| compound | symmetry | case | experiment | functional | computed electronic band gap [eV] |
|---|---|---|---|---|---|
| orthorhombic SrZrO3 | #74 | lattice fixed to that of SrRuO3 | - | HSE06 | 5.47 |
| tetragonal Pd3In4 | #139 | lattice fixed to that of Ag3In4 | - | PBEsol | 0.00 |
| beta-ZrNCl | - | (0001) biaxial strain, ε = -4.5% | unstrained ZrNCl (R-3m): band gap = 3.0 eV | HSE06 | 2.77 |
| Ruddlesden-Popper Sr2ZrO4 | - | (001) biaxial strain, ε = -4.5% | - | GW (G₀W₀@PBE) | 5.54 |